With MS0, we obtain for Co2AlSn2 (P-3m1) an average volume per atom of 15.6 Å³/atom. Calculations on Ti2Ta5 (I4/mmm) (-2.4% isotropic strain within the (100) plane) with EAM (force field) yield an average volume per atom of 17.6 Å³/atom. Calculations on Ti4CuNi (P4/mmm) (at 8 GPa) with MACE-MPA-0 (machine-learned potential) yield an average volume per atom of 14.4 Å³/atom. In the lab, Si (Fd-3m) shows a volume of 20.02 Å³/atom (298 K, diffraction). Calculations on hexagonal diamond Si with LDA yield an average volume per atom of 19.6 Å³/atom. With HSE, we obtain for ScGa2N3 (Amm2) an average volume per atom of 11.8 Å³/atom. With MACE-MPA-0 (machine-learned potential), we obtain for Mn2Fe5Ni3 (P2/m) an average volume per atom of 11.3 Å³/atom. With HSE, we obtain for Ta2Al (I4/mmm) an average volume per atom of 17.3 Å³/atom. Calculations on MgCd2Zn3S6 (P3m1) (+2% biaxial strain in the (11-20) plane) with PET-OMAD-S+D3(BJ) (machine-learned potential) yield an average volume per atom of 21.4 Å³/atom.